First-principles data

[PBE+D3(BJ)] WMoTe4 [P21/m]: density of states N(E) averaged over approximately E_F ± 0.4 eV = 0.332 states/eV per atom
[r2SCAN] SnTaTe₄ [P2/m], ultrathin sheet, 2-layer stack: density of states N(E) averaged over approximately E_F ± 0.2 eV = 0.340 states/eV per atom
[MACE-MPA-0 (machine-learned potential)] Na2Li2Ta3NbO12 [R3]: K_0 = 97 GPa
[PBEsol] beta-MoSi₂, (0001) facet, 10.9 Å thick film: work function = 4.28 eV [experimental value: MoSi2 (I4/mmm): work function 4.5 eV]
[PBEsol] In2GaAlP4 [Cm], (010) surface, 8.0 Å film: electron affinity (EA) = 3.86 eV
[r2SCAN+D3(BJ)] AlB₂P₂As [P3m1]: calculated E_g (direct) = 1.676 eV
[PBE] WC-type NbN [P-6m2], (11-20) surface, 10.4 Å film: surface energy = 2.87 J/m²
[PBE] MoW₂Si₆ [C222], (001) facet, 6.6 Å thick film: surface energy = 2.06 J/m²
[PBE] FeNi [R-3m], (11-20) surface, 5.0 Å film: density of states N(E) averaged over approximately E_F ± 0.2 eV = 1.113 states/eV per atom, spin polarisation in the vicinity of the Fermi level = -66.82 %, largest on-site spin moment = 2.961 μB
[LDA] α-HgS, (10-10) facet, 11.9 Å thick film: electron affinity (EA) = 4.72 eV
[PBEsol] ordered Sc₀.₅Ga₀.₅N [P3m1], (11-20) facet, 8.4 Å thick film: electron affinity (EA) = 2.55 eV
[HSE06] Sn₄HfS₁₀ [C2/m], ultrathin sheet, 1 layer thick (remark: doubtful: the k-mesh, or the interpolation on it, may be too coarse): calculated E_g (direct) = 2.282 eV
[LDA] ordered Mg₀.₇₅Zn₀.₂₅O [R-3m], neutral magnesium vacancy defect (site 1 of 2), 32-atom supercell (remark: doubtful: the moment doesn't fit the electron count, so bands are partly filled on this k-mesh): calculated widest band gap in the vicinity of the Fermi level = 3.567 eV, calculated occupied-unoccupied gap = 0.000 eV
[LDA] alpha-SnSe [Pnma]: calculated bandgap energy = 0.47 eV [experimental value: band gap 0.9 eV (orthorhombic GeS type)]
[HSE06+D3(BJ)] Ca₆N₂AsP [Pmn2₁] (remark: doubtful: it includes the strain energy of another functional's geometry): energy of mixing ΔE_mix (reference states: Ca₃NAs and Ca₃NP, both in space group Pnma) = 1.259 meV atom⁻¹
[rVV10] alpha-GeSe, ultrathin sheet, 2-layer stack: average nearest-neighbor distance ⟨d_NN⟩ = 2.593 Å, z_max − z_min of the atomic positions = 8.285 Å, average layer spacing d_avg = 5.655 Å
[PBEsol] hexagonal close-packed Re, (11-20) facet, 6.9 Å thick film: work function = 4.18 eV [experimental value: work function 5.08 eV (single crystal, (11-20) face, clean surface, field emission)]
[PBEsol] SnSiO4 [Cmmm], (010) surface, 6.4 Å film: electron affinity (EA) = 5.88 eV
[PBE0@PBE] CsCNS [Pnma], (100) facet, 11.9 Å thick film: calculated E_g (direct) = 5.965 eV
[PBE] BaAl2Si2 [Pnma], (010) surface, 8.5 Å film: surface energy = 0.77 J/m²
[PBE] CuO [P4₂/mmc], (101) facet, 10.1 Å thick film: work function = 5.46 eV [experimental value: CuO (C2/c): work function 5.34 eV (photoemission)]
[MACE-MPA-0+D3(BJ) (machine-learned potential)] Mo2SeS3 [Cm]: average volume per atom = 18.3 A^3/atom
[vdW-DF-C09] MoW₂NbS₈ [P3m1], bismuth substituting for tungsten (site 1 of 2), 1/6 substitution (remark: doubtful): density of states N(E) averaged over approximately E_F ± 0.4 eV = 0.267 states/eV per atom
[SevenNet-0 (machine-learned potential)] ZnGeN₂ [R3m], (11-20) facet, 9.7 Å thick film: surface energy = 1.04 J/m²